Calculated properties

Formula	Symmetry	Case	Theory	Volume per atom [Å3/atom]	expt.
orthorhombic HfZr₇N₈O₄	Imm2	-	DFT-PBEsol	17.5	-
orthorhombic SrSnS₃	Cmcm	-	r²SCAN+SOC	23.1	-
tetragonal Ca₄AsSe₂Cl	I4/mmm	-	DFT (LDA)	24.1	-
tetragonal CePtSi	I4₁md	under 1.5 GPa pressure	rVV10+SOC	21.1	-
orthorhombic niobium(V) oxide	Pmma	-	DFT-r2SCAN	12.5	Nb2O5 (C2/c): volume 11.91 Å³/atom (diffraction)
hexagonal UPdGa	P-62m	-	DFT-PBEsol	18.5	-
tetragonal YTi₂Ir₂	I4/mmm	-	DFT-r2SCAN	19.2	-
orthorhombic Fe₃PtNi₂	Cmmm	-	EAM (force field)	11.5	-
cubic TiCoPtAl	F-43m	uniaxially strained by +1.2% along [001]	EAM (force field)	14.8	-
cubic SrPbGe₂O₆	Fm-3m	uniaxially strained by +1.5% along [111]	rVV10	12.0	-
C2Si3	Imma	at 3 GPa	DFT-PBEsol	11.9	-
triclinic CdGaAlSe₃Te	P1	-	DFT (LDA)	26.2	-
TiSe2	R3m	at 0.5 GPa	r²SCAN+D3(BJ)	21.7	TiSe2 (P-3m1) at ambient pressure: volume 21.80 Å³/atom (diffraction)
tetragonal Ca₃Ag₂Sn	P4/mmm	-	DFT-r2SCAN	26.0	-
orthorhombic Ag₃Au₅Al₆	Amm2	under 10 GPa pressure	DFT-r2SCAN	15.3	-
SnPtO4	Cmmm	-	DFT-HSE06	11.4	-